Compound; Space group; Theory; Remark; Result; experimental value
hexagonal RbMgF3; P63/mmc, #194; r2SCAN; -; calculated Eg (direct) 8.00 eV; -
zinc-blende GaP; F-43m; HSE06; -; "calculated Eg (direct) 2.79 eV; calculated Eg^SOC 2.23 eV"; smallest direct gap 2.9 eV, band gap 2.35 eV (zincblende, 0 K)
Pb2 Rb2 Te3; Pnma, #62; HSE06; -; "calculated Eg (direct) 1.67 eV; calculated Eg^SOC 1.11 eV"; -
WMo7F48; Immm; HSE06+D3; -; "calculated Eg (direct) 6.13 eV; density ρ 2.91 g cm⁻³; decomposition energy (negative if stable) 22 meV atom⁻¹"; -
Mn3 Se6 Si2; P-31c, #163; HSE06; -; "calculated Eg (direct) 2.32 eV; calculated Eg^SOC 2.03 eV"; -
AgTiO(PO4); Pna21; HSE06; -; "calculated Eg (direct) 4.39 eV; calculated Eg^SOC 4.25 eV; density ρ 4.23 g cm⁻³; decomposition energy (negative if stable) 10 meV atom⁻¹"; -
Cd5 S4 Te1; I-4m2, #119; HSE06; -; "calculated Eg (direct) 1.43 eV; calculated Eg^SOC 1.21 eV"; CdS0.8Te0.2 (alloy, wurtzite, P63mc): optical gap 2.0 eV (film, direct allowed transition, optical transmission)
Cu1 In1 Mg2 Te4; I-42m, #121; r²SCAN+rVV10; -; calculated Eg (direct) 1.21 eV; -
Al1 C1 O1 Sc1; R-3m, #166; HSE06; -; "calculated Eg (direct) 2.44 eV; density ρ 3.59 g cm⁻³; decomposition energy (negative if stable) 12 meV atom⁻¹"; -
Ag1 Cd1 Ga1 Te3; I-42d, #122; HSE06; -; "calculated Eg (direct) 1.21 eV; calculated Eg^SOC 0.97 eV"; -
Ge1 K1 S4 Tb1; P21, #4; HSE06; 4f levels left out; "calculated Eg (direct) 3.54 eV; calculated Eg^SOC 3.48 eV"; -
rock-salt SrTe; Fm-3m; HSE06; -; calculated Eg (direct) 3.29 eV; smallest direct gap 3.6 eV (optical spectroscopy)
Pt3 Sb4 Zr3; I-43d, #220; HSEsol; -; "calculated Eg (direct) 1.41 eV; density ρ 11.00 g cm⁻³; decomposition energy (negative if stable) 23 meV atom⁻¹"; -
La3GaO6; Cmc21; r²SCANh; -; "calculated Eg (direct) 5.43 eV; density ρ 6.15 g cm⁻³; decomposition energy (negative if stable) -6 meV atom⁻¹"; -
Ba1 Cd1 O2; Pnma, #62; HSE06; -; "calculated Eg (direct) 2.37 eV; calculated Eg^SOC 2.26 eV"; -
La8 O26 Si5 Sn1 Sr2; P1, #1; HSE06; -; "calculated Eg (direct) 5.22 eV; calculated Eg^SOC 5.22 eV"; -
Bi6 Mo1 O12; R-3, #148; r2SCAN; -; calculated Eg (direct) 2.30 eV; -
O7 Pb2 Y2; Fd-3m, #227; HSE06; -; calculated Eg (direct) 2.32 eV; -
Ba(C2H2O4)(C2O4)·2H2O; C2/c, #15; r2SCAN; -; calculated Eg (direct) 3.75 eV; -
Nb2 O8 Zn1 Zr1; P2, #3; HSE06; -; calculated Eg (direct) 4.59 eV; -
CuPt-ordered GaAlAs2; R3m, #160; HSE06; -; "calculated Eg (direct) 1.69 eV; density ρ 4.46 g cm⁻³; decomposition energy (negative if stable) 3 meV atom⁻¹"; -
FeGa3; P42/mnm; HSE06; -; "calculated Eg (direct) 1.54 eV; calculated Eg^SOC 0.96 eV"; -
Pb3TiO5; P21; HSE06; -; "calculated Eg (direct) 3.81 eV; calculated Eg^SOC 3.39 eV"; -
Al1 Si1 Te1; R-3m, #166; HSE06+D3; -; "calculated Eg (direct) 2.01 eV; calculated Eg^SOC 1.23 eV; density ρ 3.92 g cm⁻³; decomposition energy (negative if stable) 8 meV atom⁻¹"; -